TiSn2Se6 in C2/m by vdW-DF-cx => V/N 24.3 Å³/atom
SrCaPb2TeS3 in Pm by LDA => V/N 26.8 Å³/atom
Li2MgI4 in C2/m by LC-ωPBE => V/N 32.5 Å³/atom
SiO2 in P6322 by PET-OMAD-S (machine-learned potential) => V/N 16.0 Å³/atom; vs expt.: SiO2 (P3221): volume 12.57 Å³/atom (diffraction)
NbMo2Pt in P42/mmc by MACE-MPA-0 (machine-learned potential) => V/N 16.2 Å³/atom
LiNbO3-type ZnTiO3 in R3c by r2SCAN => V/N 10.3 Å³/atom
Nb10CoRh in C2/m by r2SCAN => V/N 16.9 Å³/atom
In5AlAs3Bi3 in P3m1, -1% uniaxial strain along [11-20] by PBEsol => V/N 31.8 Å³/atom